DFT results

Task: estimate the rev-vdW-DF2 result for a sheet of epsilon-GaTe (P-6m2) (3 layers).
Answer: mean nearest-neighbor separation 2.571 angstrom, distance between the outermost atomic planes 21.80 angstrom and mean interlayer d-spacing 8.400 angstrom

Q: What does HSE06 give for orthorhombic ordered Hf0.5Ti0.5O2 (010) (No. 18) (10.1 Å film)?
A: The CBM depth below vacuum is 3.34 eV.

Task: estimate the PET-MAD-S 1.6 (machine-learned potential) result for hexagonal GaTi2 (No. 194).
Answer: mean atomic volume 16.0 Å³ per atom
Measurements on GaTi2 (P63/mmc) find a volume of 16.15 Å³/atom (diffraction).

Task: estimate the PBE+D3(BJ) result for CdI2-type Br2Mg (under -0.5% of biaxial strain in the (0001) plane).
Answer: a-axis length 3.795 angstrom and c-axis length 6.282 angstrom
Measurements on unstrained Br2Mg (CdI2 type (C6), P-3m1) find a = 3.83, c = 6.27 Å.

Q: What does HSE06 give for a slab cut parallel to the (001) plane of AsY (about 12 Å thick)?
A: The computed bandgap is 0.00 eV.

Task: estimate the PBE result for rhombohedral ordered Na0.5K0.5Cl (11-20) (No. 166) (8.5 Å film).
Answer: computed Eg^dir 4.372 eV

Task: estimate the PBE result for monoclinic ordered PtSi0.25Ge0.75 (No. 6) (remark: doubtful: it includes the strain energy of another functional's geometry).
Answer: enthalpy of formation -0.45 eV atom⁻¹

Task: estimate the HSE06 result for tetragonal ordered MgS0.6Te0.4 (100) (No. 119) (8.6 Å film).
Answer: computed bandgap 2.97 eV